Calculated properties

Task: estimate the r²SCAN result for In3PAs2 (Imm2).
Answer: lattice constant a 4.273 Å, lattice constant b 12.81 Å, lattice constant c 6.036 Å, density 5.278 g/cm³, mean distance to the nearest neighbour 2.589 Å and shortest distance between two atoms 2.561 Å

Task: estimate the r²SCAN result for rhombohedral LaIrAl2 (R3m).
Answer: lattice constant a 4.356 Å and lattice constant c 16.08 Å

Task: estimate the HSE06 result for Sr2ZnPAs (Cmc21).
Answer: lattice constant a 4.264 Å, lattice constant b 16.22 Å, lattice constant c 7.621 Å, density 4.367 g/cm³, mean distance to the nearest neighbour 2.732 Å and shortest distance between two atoms 2.484 Å

Q: What does r²SCAN give for an arsenic atom occupying a tin lattice site in rutile tin dioxide (1 out of 8)?
A: The lattice constant a is 4.745 Å, the lattice constant c is 3.186 Å, the mean distance from the doped site to its 6 nearest neighbours is 1.976 Å and the change in volume per atom is -1.086 %.

Q: What does r²SCAN give for a lutetium atom occupying a tin lattice site in A15 Ta3Sn (1 out of 8)?
A: The lattice constant a is 5.303 Å, the mean distance from the doped site to its 12 nearest neighbours is 2.990 Å and the change in volume per atom is 0.599 %.

Task: estimate the HSE06 result for Cs2LiIrBr6 (P-3m1).
Answer: lattice constant a 7.664 Å, lattice constant c 6.529 Å, density 4.722 g/cm³, mean distance to the nearest neighbour 2.779 Å and shortest distance between two atoms 2.502 Å

Task: estimate the r²SCAN result for Mn substituting for Cu in CsCu4S3 (P4/mmm) (1 in 16).
Answer: lattice constant a 3.946 Å, lattice constant c 9.777 Å, mean distance from the doped site to its 4 nearest neighbours 2.382 Å and change in volume per atom 0.802 %

Q: What does r²SCAN give for monoclinic Ni2V2O7 (nickel pyrovanadate) (C2/m)?
A: The lattice constant a is 6.213 Å, the lattice constant b is 8.528 Å, the lattice constant c is 4.929 Å, the density is 4.291 g/cm³, the mean distance to the nearest neighbour is 1.779 Å and the β of the conventional cell is 101.0 °.

Task: estimate the r²SCAN result for tetragonal SrCa5Zn4 (P4/mmm).
Answer: lattice constant a 3.711 Å, lattice constant c 20.91 Å, density 3.168 g/cm³, mean distance to the nearest neighbour 3.222 Å and shortest distance between two atoms 3.152 Å

Task: estimate the r²SCAN result for a tin atom occupying an indium lattice site in tetragonal Au2Zn2In (I4/mmm) (1 out of 5).
Answer: lattice constant a 3.749 Å, lattice constant c 13.14 Å, mean distance from the doped site to its 8 nearest neighbours 3.038 Å and change in volume per atom 0.509 %

Task: estimate the r²SCAN result for Cl substituting for S (3-fold site) in LaCr6S8 (R-3) (1 in 16).
Answer: lattice constant a 8.796 Å, lattice constant c 11.10 Å, mean distance from the doped site to its 3 nearest neighbours 2.308 Å and change in volume per atom 0.312 %

Task: estimate the r2SCAN+D3(BJ) result for monoclinic In2SSe2 (C2/m).
Answer: lattice constant a 20.19 Å, lattice constant b 3.969 Å, lattice constant c 6.798 Å, density 5.119 g/cm³, mean distance to the nearest neighbour 2.573 Å and β of the conventional cell 91.82 °

Task: estimate the r²SCAN result for V6PtGa (Pm-3).
Answer: lattice constant a 4.769 Å

Q: What does PBEsol give for a bromine atom occupying a selenium lattice site (next to 2 Ge and 1 Sn) in a sheet of SnGeSe2 (1 out of 16)?
A: The lattice constant a is 4.149 Å, the lattice constant b is 8.222 Å, the height between the outermost atoms is 3.740 Å and the change in area per atom is 0.053 %.

Task: estimate the rVV10 result for an iodine atom occupying a selenium lattice site (site 2 of 4) in triclinic In5Ga3Se4S4 (P1) (1 out of 8).
Answer: lattice constant a 3.951 Å, lattice constant b 6.845 Å, lattice constant c 16.86 Å, mean distance from the doped site to its 3 nearest neighbours 2.907 Å and change in volume per atom 2.228 %

Task: estimate the r²SCAN result for Ni substituting for Ir in Nb3Ir (Pm-3n) (1 in 8).
Answer: lattice constant a 5.141 Å, mean distance from the doped site to its 12 nearest neighbours 2.864 Å and change in volume per atom -0.491 %

Task: estimate the r²SCAN result for hexagonal β-CuCNS.
Answer: lattice constant a 3.785 Å and lattice constant c 10.92 Å
Experiment gives CuCNS (P63mc) a = 3.85, c = 10.938 Å.

Task: estimate the r2SCAN+D3(BJ) result for monoclinic In3Ga3SeTe5 (Cm).
Answer: lattice constant a 18.13 Å, lattice constant b 4.141 Å and lattice constant c 10.68 Å

Task: estimate the r²SCAN result for Cu2AsO4 (I41/amd).
Answer: lattice constant a 5.616 Å and lattice constant c 10.12 Å

Q: What does r²SCAN give for hexagonal Sc4InN3 (P6_3/mmc)?
A: The lattice constant a is 3.226 Å and the lattice constant c is 25.18 Å.

Task: estimate the r2SCAN+rVV10 result for Sb substituting for S in Nb2W2STe7 (P3m1) (1 in 4).
Answer: lattice constant a 3.577 Å, lattice constant c 27.73 Å, mean distance from the doped site to its 3 nearest neighbours 2.765 Å and change in volume per atom 1.015 %

Q: What does PBEsol give for a silver atom occupying a ruthenium lattice site in cubic RuFeRhGa (F-43m) (1 out of 8)?
A: The lattice constant a is 5.957 Å, the mean distance from the doped site to its 8 nearest neighbours is 2.629 Å and the change in volume per atom is 0.958 %.

Task: estimate the r²SCAN result for Sn substituting for Si (site 4 of 4) in Ti3Mo2Si3 (Amm2) (16.7% Sn).
Answer: lattice constant a 5.068 Å, lattice constant b 12.76 Å, lattice constant c 7.552 Å, mean distance from the doped site to its 11 nearest neighbours 2.814 Å and change in volume per atom 3.518 %

Task: estimate the r²SCAN result for Re substituting for W in Ta3W2 (I4/mmm) (1 in 10).
Answer: lattice constant a 3.235 Å, lattice constant c 16.23 Å, mean distance from the doped site to its 8 nearest neighbours 2.776 Å and change in volume per atom -0.378 %

Task: estimate the r²SCAN result for cubic Sc6Al2O (Fm-3m).
Answer: lattice constant a 8.828 Å, density 3.279 g/cm³, mean distance to the nearest neighbour 2.395 Å and shortest distance between two atoms 2.187 Å

Q: What does r²SCAN give for a zirconium atom occupying a hafnium lattice site in cubic HfRu3C (Pm-3m) (1 out of 8)?
A: The lattice constant a is 4.061 Å, the mean distance from the doped site to its 12 nearest neighbours is 2.878 Å and the change in volume per atom is 0.113 %.

Q: What does r²SCAN give for Ni substituting for Si (next to 6 Hf and 2 Si) in HfSi2 (C2/c) (1 in 20)?
A: The lattice constant a is 3.664 Å, the lattice constant b is 14.49 Å, the lattice constant c is 3.652 Å, the mean distance from the doped site to its 8 nearest neighbours is 2.640 Å and the change in volume per atom is -0.212 %.

Task: estimate the r²SCAN result for an iron atom occupying a platinum lattice site (site 2 of 5) in tetragonal CrPt12Pd3 (P4/mmm) (8.33% Fe doping).
Answer: lattice constant a 3.909 Å, lattice constant c 15.63 Å, mean distance from the doped site to its 12 nearest neighbours 2.728 Å and change in volume per atom -0.974 %

Task: estimate the r²SCAN result for a gallium atom occupying an indium lattice site (site 2 of 2) in tetragonal SrLa5In4 (P4/mmm) (1 out of 16).
Answer: lattice constant a 3.941 Å, lattice constant c 22.10 Å, mean distance from the doped site to its 8 nearest neighbours 3.338 Å and change in volume per atom -0.625 %

Task: estimate the r²SCAN result for Cs2PdH2 (I4/mmm).
Answer: lattice constant a 4.496 Å and lattice constant c 13.37 Å

Task: estimate the HSE06 result for rhombohedral CaGa2As2O7 (R32).
Answer: lattice constant a 5.191 Å, lattice constant c 23.73 Å, density 3.969 g/cm³, mean distance to the nearest neighbour 1.839 Å and mean distance from As to its 3 nearest neighbours 1.789 Å

Q: What does r²SCAN give for a lead atom occupying an indium lattice site in chalcopyrite silver indium sulfide (I-42d) (1 out of 8)?
A: The lattice constant a is 5.902 Å, the lattice constant c is 11.47 Å, the mean distance from the doped site to its 4 nearest neighbours is 2.687 Å and the change in volume per atom is 1.459 %.